Simulation summary

We ran DFT (r2SCAN) on Ca₂N₂F (space group #15) ((001) plane strained biaxially by +2%, remaining dimensions unchanged) (remark: without LO-TO splitting) and found that its highest Γ-point phonon frequency is 1226 cm^-1.

We ran MACE-MPA-0+D3(BJ) (machine-learned potential) on As₄Se₃ (space group #166) (under 4.5 GPa) and found that its lowest ω_opt(Γ) (< 0 if imaginary) is 62.27 cm^-1.

When Mg₂Hf₂AsP₃ (space group #6) (under 1.5 GPa) is calculated with MN12-L, the electronic DOS in a window of about ±0.2 eV centered on the Fermi energy is 0.113 states/eV per atom.

When MgTi₂Ir₃ (space group #123) is calculated with BEEF-vdW, the computed energy gap is 0.00 eV.

When TiZnB (space group #164) is calculated with DFT-PBEsol, the formation energy from the elements is -0.59 eV atom⁻¹.

When LiHgBr3 (space group C2/m) (+0.5% biaxial strain in the (001) plane) is calculated with r²SCAN+D3(BJ), the lattice parameter along the a axis is 13.47 Å, the unit cell dimension b is 3.985 Å, the unit cell dimension c is 10.85 Å, the crystal density is 5.106 g/cm3, the average nearest-neighbor distance ⟨d_NN⟩ is 2.600 Å and the d_min(Li–first shell) is 2.595 Å.

We ran rSCAN on 4H-Au (space group #194) (initially P63/mmc) and found that its V/N is 17.6 Å^3/atom. Experimentally, Au (Fm-3m) has a volume of 16.96 Å³/atom (diffraction).

When Ag₃SbTe₃ (space group #161) is calculated with DFT (r2SCAN), the V/N is 29.4 Å^3/atom.

When BaSr₃Pd (space group #221) is calculated with PET-OMAD-S (machine-learned potential), the polycrystalline P-wave velocity is 3.057 km s⁻¹, the transverse elastic wave velocity in the polycrystal is 1.773 km s⁻¹ and the elastic Debye temperature θ_D is 166.2 K.

We ran DFT (LDA) on SnGeO2 (space group Pc) and found that its ΔE_mix vs. Pca21 GeO and Pca21 SnO is -8.427 meV atom⁻¹ and its highest phonon frequency at q = 0 for the cell used in the calculation is 556.5 cm^-1.

We ran PBEsol+SOC on Zr₂Ta₂CoIrSi₄ (space group #21) and found that its magnetic moment per atom is 0.10 Bohr magnetons per atom.

We ran HSE03+SOC on scheelite-type BaWO4 (space group I41/a) and found that its computed energy gap is 6.02 eV.

When Ru₇Rh (space group #42) is calculated with DFT (r2SCAN), the V/N is 13.5 Å^3/atom.

When AgAlSiS₄ (space group #82) (biaxial ε_∥ = +0.5%, (001) plane) is calculated with r²SCAN+D4, the V/N is 21.8 Å^3/atom.

We ran PBEsol on HSE06 bands + SOC on Zn2SnSiN4 (space group Pm) (remark: doubtful) and found that its μ_p at 300 K (isotropic average) is 23.99 cm²/(V s).

When MgMo₂Si₂ (space group #127) is calculated with DFT-PBEsol (remark: doubtful), the phonon resistivity ρ_ph perpendicular to c at T = 300 K is 97.58 uOhm cm, the ρ_ph(300 K) along c is 24.62 uOhm cm, the EPC constant λ is 0.177 and the electronic mean free path at T = 300 K is 9.719 nm.

When Ti₄Ni₃PtGe₄ (space group #215) is calculated with DFT (r2SCAN), the harmonic average of the effective mass of holes over crystal directions is 0.739 mₑ, the modulus of rigidity (Hill average) is 84.03 GPa, the Hill-averaged Young's modulus is 214.6 GPa, the highest phonon frequency at q = 0 for the cell used in the calculation is 314.1 cm^-1, the ΔE_mix vs. F-43m TiPtGe and F-43m TiNiGe is 19.01 meV atom⁻¹ and the Poisson's ratio (Voigt–Reuss–Hill average) is 0.277.

We ran SevenNet-0 (machine-learned potential) on MoAs (space group P-6m2) (-3% uniaxial strain along [0001], other dimensions held) and found that its strain-induced change in total energy is 14.04 meV atom⁻¹ and its σ_uniaxial (tensile > 0) is -9.681 GPa.

We ran DFT (LDA) on 3C-AlN (under +3.6% shear between [001] and [110]) and found that its lowest ω_opt(Γ) (< 0 if imaginary) is 651.2 cm^-1.

When BaMgAg₂ (space group #166) is calculated with AM05, the V/N is 27.7 Å^3/atom.

We ran r²SCAN+rVV10 on NaO₃ (space group #4) (uniaxial strain ε = +0.5% along [001]) and found that its electronic DOS in a window of about ±0.2 eV centered on the Fermi energy is 1.116 states/eV per atom, its strain-induced change in total energy is -0.020 meV atom⁻¹ and its σ_uniaxial (tensile > 0) is -0.021 GPa.

We ran DFT-PBEsol on Cu3Au-type MnPt₃ and found that its V/N is 14.5 Å^3/atom. When it is measured, the volume is 14.80 Å³/atom (diffraction).

We ran MS1 on BaVAsO₆ (space group #149) and found that its computed energy gap is 1.86 eV.

We ran DFT-PBEsol on Zr₂AgAs₄ (space group #115) and found that its lowest ω_opt(Γ) (< 0 if imaginary) is 64.59 cm^-1.

When NbP (space group #63) is calculated with PET-OMat-S (machine-learned potential) (remark: without LO-TO splitting), the highest Γ-point phonon frequency is 393 cm^-1. When NbP (non-centrosymmetric body-centred tetragonal (NbAs type), I41md) is measured, the highest zone-centre phonon is 389.2 cm⁻¹ (single crystal, 300 K, polarized micro-Raman).

When MgCdO₂ (space group #166) is calculated with PBEsol+D3(BJ) (remark: without LO-TO splitting), the highest Γ-point phonon frequency is 513 cm^-1.

When MgTi (space group #67) is calculated with mBEEF, the electronic DOS in a window of about ±0.2 eV centered on the Fermi energy is 0.570 states/eV per atom and the average v_F is 3.054 10⁵ m/s.

We ran rVV10 on Sn₃GeS₄ (space group #6) and found that its electron effective mass m* is 0.27 mₑ.

When KGaGe (space group P63/mmc) (on the lattice of KGaSi) is calculated with DFT (LDA), the lowest ω_opt(Γ) (< 0 if imaginary) is 43.57 cm^-1.

We ran DFT-PBEsol on SrRh2P2 (space group I4/mmm) (on the lattice of BaRh2P2) (remark: without LO-TO splitting) and found that its highest Γ-point phonon frequency is 369 cm^-1.

When CsNaOsO4 (space group I-4) is calculated with DFT (r2SCAN), the lattice parameter along the a axis is 6.378 Å, the unit cell dimension c is 8.043 Å, the crystal density is 4.163 g/cm3 and the average nearest-neighbor distance ⟨d_NN⟩ is 2.055 Å.

We ran DFT (r2SCAN) on In₅P₂As₂Sb (space group #8) (uniaxial strain ε = +1.6% along [100]) (remark: without LO-TO splitting) and found that its highest Γ-point phonon frequency is 310 cm^-1.